Calculated properties

At the r2SCAN+D3(BJ)-ATM level, S substituting for O in Cs3TeO3F3 (space group R3) (1 in 9) (remark: doubtful: it includes the strain energy of another functional's geometry) shows a substitutional energy of 1.90 eV.
According to HSE, InPd2Ti2 (100) (space group No. 127) (14.7 Å film) (remark: doubtful: it includes the strain energy of another functional's geometry) has a surface energy per unit area of 1.87 J/m².
According to HSE, the neutral Se_S defect (site 1 of 3) in Cd6S5Se (space group No. 146) (24-atom cell) has a calculated widest DOS gap near the Fermi level EF of 2.012 eV and a calculated occupied-unoccupied gap of 2.012 eV.
At the GGA-PBEsol level, Ca2MoO5 (space group No. 5) shows a V/N of 14.8 Å3/atom.
According to optPBE-vdW, the (11-20) surface of Mg4RhAu2Ag (space group R-3m) (4.5 Å film) (remark: doubtful) has a mean density of states in a window of roughly ±0.2 eV centred on EF of 0.508 states/eV per atom.
At the GGA-PBEsol level, a thin (11-20)-oriented layer of AlHSiSr (about 8 Å thick, with F for the outermost H) shows a conduction band minimum below the vacuum level of 3.30 eV.
According to GGA-PBEsol, the Ag_Co defect in L21 AlCo2Fe (12.5% Ag) (remark: doubtful) has a spin polarization P close to the Fermi level of -33.43 %.
According to HSE, AsGa4N2P (010) (space group No. 8) (3.5 Å film) (remark: doubtful: it includes the strain energy of another functional's geometry) has a surface energy per unit area of 0.13 J/m².
According to GGA-PBEsol, Au substituting for Pd in YPt5Pd2 (space group Pbam) (1 in 8) has a mean density of states in a window of roughly ±0.4 eV centred on EF of 1.007 states/eV per atom.
According to GGA-PBEsol, the N_O defect (next to 1 Hf and 1 Zr) in Ba3Hf2O9Zr (space group No. 164) (1 in 18) has a substitutional energy of 5.45 eV.
At the vdW-DF2 level, the neutral v_Ti defect (site 6 of 6) in Cu5RuTi6 (space group No. 99) (48-atom cell) shows a mean density of states in a window of roughly ±0.4 eV centred on EF of 0.736 states/eV per atom.
At the HSE level, the Se_Te defect in SbScTe (space group No. 139) (1 in 10) shows a calculated occupied-unoccupied gap of 0.000 eV.
According to r²SCAN, a thin (100)-oriented layer of FeNiPt2 (about 9 Å thick, with Co for the outermost Fe) has a net spin moment of 1.10 μB per atom.
According to vdW-DF2, the S_N defect in InNTi3 (space group No. 65) (1 in 6) has a mean density of states in a window of roughly ±0.4 eV centred on EF of 0.747 states/eV per atom.
According to MACE-MPA-0 (machine-learned potential), the Zn_As defect (6-fold site) in monoclinic As2Te3 (1 in 12) (remark: doubtful: it includes the strain energy of another functional's geometry) has a substitutional energy of -0.20 eV.
According to GGA-PBEsol, BeMgSe2 (space group No. 122) has a formation energy from the elements of -0.97 eV atom⁻¹.
According to rVV10, a nanosheet of ErISe (space group No. 59) (1 layer) (remark: not the ground state; doubtful: the cells may be in different spin or electronic states, so their differences needn't come from the stated change) has a conduction band minimum below the vacuum level of 6.12 eV.
According to r²SCAN, HfRhZn2 (space group No. 35) has a V/N of 15.8 Å3/atom.
At the HSE level, a neutral V vacancy in VHfNbC3 (space group P3m1) (24-atom cell, from the pure elements) (remark: doubtful: it includes the strain energy of another functional's geometry) shows a defect formation enthalpy ΔHf of 6.33 eV.
At the PBEsol+DMFT level, InMgRhZr (110) (space group No. 216) (4.6 Å film) shows a long-time d-shell moment in the paramagnet (maximum over sites) of 0.057 Bohr magnetons, a highest instantaneous on-site magnetic moment of the d electrons of 1.201 Bohr magnetons and a QP mass enhancement of 1.026.
At the r2SCAN+D3(BJ) level, Bi2Ge2O7 (110) (space group No. 12) (11.3 Å film) shows a surface energy per unit area of 0.59 J/m².
At the HSE level, Cd substituting for Mo (site 1 of 2) in beta-MgMoO4 (space group C2/m) (1 in 4) shows a calculated widest DOS gap near the Fermi level EF of 3.255 eV and a calculated occupied-unoccupied gap of 3.255 eV. In experiments on MgMoO4 (C2/m), the optical gap is 4.97 eV (the energy at which the edge's Urbach tails converge, from 100 to 500 K, by optical absorption, on a single crystal).
According to GGA-PBEsol, Al5CoCr (space group No. 123) has a mean density of states in a window of roughly ±0.4 eV centred on EF of 0.474 states/eV per atom, a spin polarization P close to the Fermi level of 11.80 % and a highest spin magnetic moment among all atomic sites of 2.381 Bohr magnetons.
At the GGA-PBEsol level, the neutral v_Se defect (site 2 of 6) in Cd4SSe3 (space group No. 6) (32-atom cell, from the pure elements) shows a defect formation enthalpy ΔHf of 2.59 eV.